At the DFT (PBEsol) level, orthorhombic ordered Hf0.5Ti1.5N (space group Amm2, No. 38) (uniaxially strained by -0.5% along [010]) shows a lattice parameter along the a axis of 3.068 Å, a b-axis length of 6.915 Å, a cell length c of 7.217 Å, a crystallographic density Dx of 7.594 g/cm^3, an average nearest-neighbor distance ⟨dNN⟩ of 2.088 Å and a shortest N nearest-neighbour distance of 2.070 Å. According to DFT (PBE), Pd (space group Fd-3m) has a density of states within about 0.2 eV of the Fermi energy of 1.526 states/eV per atom, a G_Hill of 51.10 GPa, a Young's modulus E in the Hill approximation of 137.6 GPa, an elastic constant C11 of 196.5 GPa, an elastic constant C12 of 125.4 GPa and an elastic constant C44 of 65.16 GPa. When Pd (Fm-3m) is measured, the shear modulus is 46 GPa. When Pd (fcc, Fm-3m) is measured, the Young's modulus is 113 GPa. According to PBE+D3(BJ), trigonal ordered InSe0.25S0.75 (space group P3m1, No. 156) has a harmonic average of the effective mass of holes over crystal directions of 0.226 m₀, a G_Hill of 15.76 GPa, a Young's modulus E in the Hill approximation of 40.08 GPa, an elastic constant C11 of 70.83 GPa and an elastic constant C12 of 23.37 GPa. According to DFT-LDA, InGaNAs (space group Pmm2) (-3% biaxial strain in the (100) plane) has a density of states within about 0.2 eV of the Fermi energy of 0.165 states/eV per atom and a Fermi-surface average of vF of 3.584 10⁵ m/s. At the PET-OMat-S (machine-learned potential) level, rhombohedral YLu2ScO6 (space group R3, No. 146) ((11-20) plane strained biaxially by +0.5%) shows an energy relative to the unstrained structure of 0.507 meV atom⁻¹ and an average in-plane stress (tensile positive) of 1.153 GPa. At the PW91 level, hexagonal MoSiC2 (space group P63mc, No. 186) ((0001) plane strained biaxially by +1%) shows an atomic volume of 11.9 Å³/atom. According to DFT (PBEsol), orthorhombic Fe2Pt3Ni3 (space group Pmm2, No. 25) ((001) plane strained biaxially by +1.6%) has a spin polarisation in the vicinity of the Fermi level of -54.08 %, a maximum local spin moment of 3.088 μ_B, an energy relative to the unstrained structure of 6.762 meV atom⁻¹ and an average in-plane stress (tensile positive) of 5.869 GPa. At the MACE-MPA-0 (machine-learned potential) level, hollandite-type KIr4O8 (space group I4/m, No. 87) (uniaxially strained by +2% along [001]) shows an atomic volume of 12.6 Å³/atom. As measured, unstrained KIr4O8 (I4/m) has a volume of 12.23 Å³/atom (110 K, diffraction). According to PBE+D3, InGa2Al3N6 (space group Cm) (+1.2% biaxial strain in the (010) plane) (remark: doubtful) has a harmonic average of the effective mass of holes over crystal directions of 0.641 m₀. According to DFT (PBEsol), NaLiTaNbO6 (space group R3) has a me* of 1.03 m₀. At the DFT (r2SCAN) level, monoclinic ordered Ta0.5Nb0.5WO4 (space group Pm, No. 6) shows a lattice parameter along the a axis of 4.965 Å, a b-axis length of 2.768 Å, a cell length c of 9.937 Å, a crystallographic density Dx of 9.357 g/cm^3, an average nearest-neighbor distance ⟨dNN⟩ of 1.981 Å and a cell angle beta (conventional cell) of 90.07 °. At the DFT (PBEsol) level, trigonal HgTe (space group P3221, No. 154) (under 0.5 GPa pressure) shows a computed minimum vertical band gap of 0.541 eV. Experimentally, HgTe (zincblende, F-43m) at ambient pressure has a band gap of 0.0 eV (298 K, zero-gap, direct). According to GFN1-xTB (tight binding), zinc-blende InAs has a G_Hill of 13.84 GPa, a Young's modulus E in the Hill approximation of 38.15 GPa and a ΔE relative to the WZ phase of 3.03 meV atom⁻¹. Experiment gives it a shear modulus of 28 GPa and a Young's modulus of 76 GPa (polycrystal). At the DFT (PBE) level, rhombohedral Cs2O (space group R-3m, No. 166) (uniaxially strained by -3% along [1-100]) (remark: doubtful) shows a static dielectric constant κ of 12.0. At the DFT (PBEsol) level, SrZrO3 (space group Cmcm) (-0.75% biaxial strain in the (001) plane) shows a lattice parameter along the a axis of 8.079 Å, a b-axis length of 8.176 Å, a cell length c of 8.255 Å, a crystallographic density Dx of 5.526 g/cm^3, an average nearest-neighbor distance ⟨dNN⟩ of 2.178 Å and a shortest Sr nearest-neighbour distance of 2.474 Å. As measured, unstrained SrZrO3 (Pnma) has a density of 5.48 g/cm³. At the DFT (PBE) level, trigonal ordered AgGa0.5Al0.5O2 (space group P-3m1, No. 164) shows an atomic volume of 11.9 Å³/atom. According to DFT (PBEsol), monoclinic Hf3Nb3C2N4 (space group C2/m, No. 12) has a density of states within about 0.4 eV of the Fermi energy of 0.338 states/eV per atom. According to DFT (PBE), rhombohedral SrAl2ZrO6 (space group R32, No. 155) (under 3 GPa pressure) has a me* of 1.42 m₀. According to HSE06@PBE, cubic ordered Cd0.5Zn0.5In2O4 (space group F-43m, No. 216) (uniaxially strained by -0.75% along [001]) has a computed minimum vertical band gap of 2.643 eV. At the HSE03 level, a two-dimensional (2D) nanosheet of GaSe shows an ionization potential of 6.23 eV. At the DFT (PBE) level, monoclinic TlInBi2F8 (space group Cm, No. 8) (uniaxially strained by +0.5% along [100]) shows a longest center-to-vertex distance in the F coordination polyhedron of 2.474 Å and a mean ε_trans of -0.144 %. At the DFT (PBEsol) level, wurtzite ZnTe (space group P63mc) shows a computed minimum vertical band gap of 1.259 eV. In experiments on ZnTe (P63mc), the band gap is 2.3 eV (nanostructure, micro-photoluminescence of single nanowires at room temperature). According to DFT (PBE), orthorhombic CsB2C6 (space group Amm2, No. 38) (uniaxially strained by +0.8% along [010]) has an axial stress under uniaxial loading (tensile positive) of 2.113 GPa. According to DFT (PBE), 1H-CaAlSi (space group P-6m2) (+1.5% biaxial strain in the (0001) plane, other dimensions held) (remark: without LO-TO splitting) has a maximum zone-center phonon frequency (no LO-TO splitting) of 417 1/cm. At the DFT-LDA level, B2 AlRu (space group Pm-3m, No. 221) (-3% [111] uniaxial strain, lateral dimensions fixed) shows a density of states within about 0.2 eV of the Fermi energy of 0.719 states/eV per atom, a Fermi-surface average of vF of 6.001 10⁵ m/s, an energy relative to the unstrained structure of 16.08 meV atom⁻¹ and an axial stress under uniaxial loading (tensile positive) of -14.36 GPa. At the MACE-MPA-0 (machine-learned potential) level, trigonal Pb2SnSe3 (space group P-3m1, No. 164) (under 3 GPa pressure) (remark: without LO-TO splitting) shows a maximum zone-center phonon frequency (no LO-TO splitting) of 168 1/cm. At the optB88-vdW level, hexagonal TiB2 shows a density of states within about 0.2 eV of the Fermi energy of 0.145 states/eV per atom. According to DFT (PBE), cubic TaRu3 (space group Pm-3m, No. 221) has a density of states within about 0.2 eV of the Fermi energy of 1.147 states/eV per atom, a Fermi-surface average of vF of 4.702 10⁵ m/s, a G_Hill of 131.9 GPa, a Young's modulus E in the Hill approximation of 342.9 GPa, an elastic constant C11 of 400.8 GPa and an elastic constant C12 of 228.6 GPa. According to PET-OMat-S (machine-learned potential), tetragonal ordered Ta0.5Nb0.5S4 (space group P422, No. 89) has a bulk elastic modulus of 63 GPa. According to revTPSS, trigonal InGaAlP3 (space group P3m1, No. 156) has an atomic volume of 22.2 Å³/atom. According to DFT (PBEsol), orthorhombic SnWO5 (space group Pmn21, No. 31) (uniaxially strained by -3.6% along [001]) (remark: doubtful) has an energy relative to the unstrained structure of 10.24 meV atom⁻¹. According to DFT (PBE), orthorhombic CaCl2 (space group Pnnm, No. 58) ((010) plane strained biaxially by +1.2%) (remark: doubtful: the cell may not be fully relaxed; without LO-TO splitting) has a maximum zone-center phonon frequency (no LO-TO splitting) of 238 1/cm.